compound  space group  system  functional  remark  result  measured
SnSTe  No. 186  under uniaxial strain of +2% in the [1-100] direction  r²SCAN+D3(BJ)  -  density of states within about 0.2 eV of the Fermi level 0.177 states/eV per atom; energy relative to the unstrained cell 1.814 meV/atom; uniaxial stress, positive in tension 1.199 GPa  -
V5Al  No. 65  in the Nb5Al lattice  r²SCAN+D3(BJ)-ATM  -  density of states within about 0.2 eV of the Fermi level 1.334 states/eV per atom  -
Cd2Sn3O8  No. 12  -  PBEsol  doubtful  static dielectric constant 10.9  -
YGaF6  No. 148  -  r2SCAN  -  static dielectric constant 6.2  -
BaLaTi2O6  P4/mmm  -  vdW-DF-cx  -  density of states within about 0.2 eV of the Fermi level 0.265 states/eV per atom  -
rock-salt tantalum(IV) carbide  No. 225  under uniaxial strain of +4.5% in the [110] direction  PET-OMAD-S (machine-learned potential)  -  volume 11.1 Å³/atom  unstrained TaC (Fm-3m): volume = 11.04 Å³/atom (diffraction)
ScAgS2  No. 113  -  PET-OMAD-S (machine-learned potential)  -  formation energy -1.25 eV/atom  -
YPdP  No. 216  -  HSE06  -  computed band gap 0.99 eV  -
Ti2Ir3Ga  No. 123  -  rVV10  -  volume 15.3 Å³/atom  -
MgHfN2  No. 166  -  HSE06  -  computed smallest direct gap 3.168 eV  -
ordered CuSn0.5Si0.5O3  No. 25  -  HSE06+D3(BJ)  not the ground state  hole mass (harmonic mean over directions) 1.580 m_e; largest spin moment on one atom 0.773 μB  -
NiSn  P63/mmc  on the lattice of IrSn  r2SCAN  -  density of states within about 0.2 eV of the Fermi level 0.597 states/eV per atom; spin polarisation near the Fermi level -9.86 %; largest spin moment on one atom 0.115 μB  -